Formula  Symmetry  Case  experiment  Method  Volume [Å3/atom]
SrCdIn  Imm2  -  -  r2SCAN+SOC  29
InN  F-43m  -1% uniaxial strain along [110]  unstrained InN (P63mc): volume = 15.39 Å³/atom (diffraction)  PBEsol  15
intermetallic Hf$_{2}$MoPt  P4/mmm  -  -  HSE06  18
Ti3Zr  Pmm2  -  -  r²SCAN  19
BaSnSb$_{2}$O$_{8}$  P$\bar{3}$m1  -  -  PBEsol+D3(BJ)  17
ilmenite-type CaSnO$_{3}$  -  -2% uniaxial strain parallel to [11$\bar{2}$0]  unstrained CaSnO3 (R-3): volume = 13.29 Å³/atom (diffraction)  r²SCAN  13
cadmium sulfide CdS  R3m  under biaxial strain of +0.75% in the (0001) plane  unstrained CdS (F-43m): volume = 24.81 Å³/atom (diffraction)  Stillinger-Weber (force field)  25
intermetallic SrTaPt  P4/nmm  -  -  PBEsol  25
calcium nickel phosphide CaNi$_{2}$P$_{4}$  I4/mmm  -  -  vdW-DF3-opt1  16
TiMnPt2  I4/mmm  -  -  HISS  15
RhPSe  P2$_{1}$3  -  -  PET-OMAD-S (machine-learned potential)  16
TaMo5  Cmmm  -  -  HSE06  16
intermetallic CaTi$_{2}$Pt$_{2}$  I4/mmm  -  -  r²SCAN  20
intermetallic Mg$_{6}$RhAg  I4/mmm  -  -  PBEsol  19
nickel platinum silver oxide NiPtAg$_{2}$O$_{4}$  P2/m  -3% uniaxial strain parallel to [010]  -  HSE06  13
intermetallic NiAuIn  Imma  -  -  OFR2  18
LiNbO3-type MgTiO3  R3c  +2% biaxial strain in the (10-10) plane  unstrained MgTiO3 (R-3): volume = 10.26 Å³/atom (diffraction)  LDA  10
TiP-type ZrAs  -  -  volume = 20.16 Å³/atom (diffraction)  r²SCAN  20
Pb7S2Se2Te3  C2/m  -  -  PET-OMAD-S (machine-learned potential)  30
Ca$_{4}$AsS$_{2}$Cl  I4/mmm  -  -  WC  24
rhodium arsenide Rh$_{2}$As  Fm$\bar{3}$m  -  -  SCAN  15
titanium tin oxide TiSn$_{3}$O$_{8}$  Immm  -  -  PBEsol  12
lithium barium selenide Li$_{2}$BaSe$_{2}$  I4/mmm  -  -  SCAN+rVV10  23
GeBiTe$_{2}$Se  C2  under biaxial strain of -1% in the (001) plane  -  rVV10  33